First-principles data

crystal & space group & expt. & theory & average volume per atom [Å³ per atom] \\
\hline
Ca$_{3}$In$_{5}$Br$_{12}$ & P-62m, No. 189 & - & r2SCAN+rVV10 & 31.4 \\
SrPu$_{2}$Se$_{4}$ & Cmcm, No. 63 & - & r2SCAN+rVV10 & 29.1 \\
MnPt9Ge2 & P4/mmm & - & r2SCAN & 15.1 \\
Ba$_{2}$AgAl$_{7}$ & P-4m2, No. 115 & - & r2SCAN & 23.6 \\
LiCa$_{2}$PaS$_{5}$ & Cmc2$_{1}$, No. 36 & - & r2SCAN+rVV10 & 24.6 \\
Ba$_{4}$Sr$_{4}$Ca$_{3}$ & C2/m, No. 12 & - & r2SCAN & 56.2 \\
KLaMnWO$_{6}$ & P2$_{1}$, No. 4 & - & r2SCAN+U & 13.1 \\
SrLa$_{3}$Se$_{4}$ & Cmmm, No. 65 & - & r2SCAN+rVV10 & 28.5 \\
Bi6GaO12 & R-3 & - & r2SCAN & 14.5 \\
MgGa4S7 & Pmn21 & - & r2SCAN & 23.8 \\
MgMn$_{2}$Pd$_{9}$ & P4/mmm, No. 123 & - & r2SCAN & 15.0 \\
Ca2Sc4Bi3O2 & I4/mmm & - & r2SCAN & 22.2 \\
Pa$_{2}$Pu$_{2}$S$_{7}$ & Cm, No. 8 & - & r2SCAN & 22.0 \\
Zr4AlSi & P4/mcc & - & r2SCAN & 20.2 \\
MgIn$_{6}$WO$_{12}$ & P-1, No. 2 & - & r2SCAN+U & 12.6 \\
Hf4FeCo & I422 & - & r2SCAN & 18.0 \\
BaTeSe$_{4}$ & C2/c, No. 15 & - & r2SCAN+rVV10 & 31.0 \\
Cu$_{2}$C$_{2}$N$_{3}$H$_{2}$Br$_{2}$ & C2/c, No. 15 & volume 14.21 Å³/atom (90 K, diffraction) & r2SCAN & 14.5 \\
TaFe4Cu & F-43m & - & r2SCAN & 12.5 \\
CsLa$_{2}$CuS$_{4}$ & Cmcm, No. 63 & - & r2SCAN+rVV10 & 26.9 \\
Li$_{4}$Ni$_{2}$(HPO$_{4}$)$_{3}$(PO$_{4}$) & P1, No. 1 & - & r2SCAN+U & 9.8 \\
Hg$_{2}$SnCl$_{6}$ & C2/c, No. 15 & - & r2SCAN+rVV10 & 29.0 \\
VFeNiPt & I-4m2 & - & r2SCAN & 12.8 \\
CoSbP & Pbca & - & r2SCAN & 16.2 \\
C$_{15}$H$_{13}$Cl$_{3}$N$_{4}$O$_{3}$S & P-1, No. 2 & - & r2SCAN+rVV10 & 11.4 \\
Li$_{4}$ZnMnO$_{6}$ & C2, No. 5 & - & r2SCAN+U & 8.5 \\
γ-Cu$_{2}$V$_{2}$O$_{7}$ & - & volume 12.24 Å³/atom (diffraction) & r2SCAN & 12.1 \\
Hf$_{2}$IrPd & Cmcm, No. 63 & - & r2SCAN & 18.3 \\
NaLi$_{2}$CuBr$_{4}$ & I-42m, No. 121 & - & r2SCAN+rVV10 & 25.9 \\
Sr$_{2}$Pt$_{3}$CuSn$_{4}$ & P-4m2, No. 115 & - & r2SCAN & 23.0 \\
Cs$_{2}$OsF$_{6}$ & P-3m1, No. 164 & - & r2SCAN & 18.8 \\
BaMg$_{2}$Ag$_{2}$Ga$_{2}$ & R-3m, No. 166 & - & r2SCAN & 23.3 \\